DFT results

Compound  Symmetry  System  Theory  Remark  Top optical phonon [cm⁻¹]  measured
2H-WSe2  P63/mmc  -  DFT-LDA  without LO-TO splitting  310  highest zone-centre phonon = 310 cm⁻¹ (resonant Raman scattering)
ordered Ge$_{0.25}$Si$_{0.75}$O$_2$  #12  (100)-plane biaxial strain: +2%, cell clamped out of plane  DFT (PBEsol)  without LO-TO splitting  852  -
2H-SnS2  P-3m1  +3.6% shear strain between [1-100] and [0001]  PET-OMat-S+D3(BJ) (machine-learned potential)  without LO-TO splitting  337  unstrained SnS2 (P-3m1): highest zone-centre phonon = 339 cm⁻¹ (single crystal, room-temperature far-infrared reflectivity)
Fe$_4$Co$_5$Pt  #65  -  EAM (force field)  without LO-TO splitting  319  -
HfSnSi2O8  I-4m2  -  DFT (PBE)  without LO-TO splitting  964  -
hexagonal tungsten disilicide  -  -  PET-OMat-S (machine-learned potential)  without LO-TO splitting  415  WSi2 (I4/mmm): highest zone-centre phonon = 450 cm⁻¹ (film, Raman scattering)
TiTaSi  #46  -  MACE-MPA-0 (machine-learned potential)  without LO-TO splitting  343  -
Pd$_2$Au  #71  -  DFT (PBE)  without LO-TO splitting  169  -
CSi7  P3m1  -  DFT (PBEsol)  without LO-TO splitting  711  -
ordered In$_{0.5}$Ga$_{0.5}$S$_{0.25}$Se$_{0.75}$  #156  -  PBE+D3(BJ)  without LO-TO splitting  302  -
TiTaRuPt  #47  -  PET-OMat-S (machine-learned potential)  without LO-TO splitting  263  -
anatase (titanium dioxide)  -  +2.4% [001] uniaxial strain, lateral dimensions fixed  GFN1-xTB (tight binding)  without LO-TO splitting  525  unstrained TiO2 (anatase, I41/amd): highest zone-centre phonon = 639 cm⁻¹ (powder, Raman)